Simulation summary

rev-vdW-DF2 predicts that TaNb5C3S6 [Cm] has a density of states N(E) averaged over approximately EF ± 0.4 eV of 0.291 states/eV per atom.
Experiment gives USb2 (P4/nmm) an ordered moment of 1.9 μB (for U, at a low temperature, by neutron diffraction, on a single crystal). DFT-LDA gives USb2 [P4/nmm] a density of states N(E) averaged over approximately EF ± 0.4 eV of 2.221 states/eV per atom and a maximum atom-resolved spin moment of 1.666 μB.